At the r²SCAN+rVV10 level, Sr4SnBi4 [No. 218] (temperature: 300) shows a lattice thermal conductivity in its best direction at 300 K by the Boltzmann equation in r2SCAN of 0.57 W/(m K), a mean lattice thermal conductivity with one isotope of each element at 300 K by the Boltzmann equation in r2SCAN of 0.57 W/(m K), a share of the heat-carrying phonons' scattering that is by four-phonon collisions at 300 K by the Boltzmann equation in r2SCAN of 5.8 %, a free path beyond which half of the heat is carried at 300 K by the Boltzmann equation in r2SCAN of 50.9 nm, a lattice thermal conductivity along a at 300 K by the Boltzmann equation in r2SCAN of 0.57 W/(m K) and a lattice thermal conductivity along b at 300 K by the Boltzmann equation in r2SCAN of 0.57 W/(m K). At the DFT-r2SCAN level, LiAg3In4Te8 [P-4] (temperature: 300) shows a lattice thermal conductivity in its best direction at 300 K by the Boltzmann equation in r2SCAN of 1.78 W/(m K), a mean lattice thermal conductivity with one isotope of each element at 300 K by the Boltzmann equation in r2SCAN of 1.73 W/(m K), a share of the heat-carrying phonons' scattering that is by four-phonon collisions in r2SCAN at 300 K of 26 %, a free path beyond which half of the heat is carried at 300 K by the Boltzmann equation in r2SCAN of 128.6 nm, a lattice thermal conductivity along a at 300 K by the Boltzmann equation in r2SCAN of 1.78 W/(m K) and a lattice thermal conductivity along b at 300 K by the Boltzmann equation in r2SCAN of 1.78 W/(m K). According to DFT-r2SCAN, G-Nd2Si2O7 (temperature: 300) has a lattice thermal conductivity in its best direction at 300 K by the Boltzmann equation in r2SCAN of 1.55 W/(m K), a mean lattice thermal conductivity with one isotope of each element at 300 K by the Boltzmann equation in r2SCAN of 1.46 W/(m K), a share of the heat-carrying phonons' scattering that is by four-phonon collisions at 300 K by the Boltzmann equation in r2SCAN of 14.0 %, a free path beyond which half of the heat is carried at 300 K by the Boltzmann equation in r2SCAN of 7.0 nm, a lattice thermal conductivity along a at 300 K by the Boltzmann equation in r2SCAN of 1.42 W/(m K) and a lattice thermal conductivity along b at 300 K by the Boltzmann equation in r2SCAN of 1.40 W/(m K). As measured, Nd2Si2O7 (P41) has a thermal conductivity of 1.2 W/(m K) (polycrystal, 295 K, steady-state thermoreflectance). At the r²SCAN+rVV10 level, CaSn4Te5 [P4/nmm] shows a lattice thermal conductivity in its best direction at 300 K by the Boltzmann equation in r2SCAN of 2.07 W/(m K). At the DFT-r2SCAN level, W2Be2C3 [No. 194] (temperature: 300) (remark: without scattering by electrons; metallic, and in good metals electrons carry most of the heat; the lattice part leaves out scattering by electrons, so may be too high) shows a lattice thermal conductivity in its best direction at 300 K by the Boltzmann equation in r2SCAN of 117.81 W/(m K), a mean lattice thermal conductivity with one isotope of each element at 300 K by the Boltzmann equation in r2SCAN of 100.60 W/(m K), a lattice thermal conductivity along a at 300 K by the Boltzmann equation in r2SCAN of 117.81 W/(m K), a lattice thermal conductivity along b at 300 K by the Boltzmann equation in r2SCAN of 117.81 W/(m K) and a lattice thermal conductivity along c at 300 K by the Boltzmann equation in r2SCAN of 35.69 W/(m K). According to r²SCAN+rVV10, SnMoO2S2 [No. 156] (temperature: 300) has a lattice thermal conductivity in its best direction at 300 K by the Boltzmann equation in r2SCAN of 68.10 W/(m K), a mean lattice thermal conductivity with one isotope of each element at 300 K by the Boltzmann equation in r2SCAN of 52.10 W/(m K), a share of the heat-carrying phonons' scattering that is by four-phonon collisions at 300 K by the Boltzmann equation in r2SCAN of 4.0 %, a free path beyond which half of the heat is carried at 300 K by the Boltzmann equation in r2SCAN of 113.6 nm, a lattice thermal conductivity along a at 300 K by the Boltzmann equation in r2SCAN of 68.10 W/(m K) and a lattice thermal conductivity along b at 300 K by the Boltzmann equation in r2SCAN of 68.10 W/(m K). According to DFT-r2SCAN, ZnGa2GeN4 [I-4] (temperature: 300) has a lattice thermal conductivity in its best direction at 300 K by the Boltzmann equation in r2SCAN of 87.96 W/(m K), a mean lattice thermal conductivity with one isotope of each element at 300 K by the Boltzmann equation in r2SCAN of 98.01 W/(m K), a share of the heat-carrying phonons' scattering that is by four-phonon collisions at 300 K by the Boltzmann equation in r2SCAN of 3.4 %, a free path beyond which half of the heat is carried at 300 K by the Boltzmann equation in r2SCAN of 373.3 nm, a lattice thermal conductivity along a at 300 K by the Boltzmann equation in r2SCAN of 87.96 W/(m K) and a lattice thermal conductivity along b at 300 K by the Boltzmann equation in r2SCAN of 87.96 W/(m K). According to DFT-r2SCAN, HfTa3O6 [No. 148] (temperature: 300) has a lattice thermal conductivity in its best direction at 300 K by the Boltzmann equation in r2SCAN of 14.15 W/(m K), a mean lattice thermal conductivity with one isotope of each element at 300 K by the Boltzmann equation in r2SCAN of 12.84 W/(m K), a share of the heat-carrying phonons' scattering that is by four-phonon collisions at 300 K by the Boltzmann equation in r2SCAN of 3.3 %, a free path beyond which half of the heat is carried at 300 K by the Boltzmann equation in r2SCAN of 153.3 nm, a lattice thermal conductivity along a at 300 K by the Boltzmann equation in r2SCAN of 12.16 W/(m K) and a lattice thermal conductivity along b at 300 K by the Boltzmann equation in r2SCAN of 12.16 W/(m K).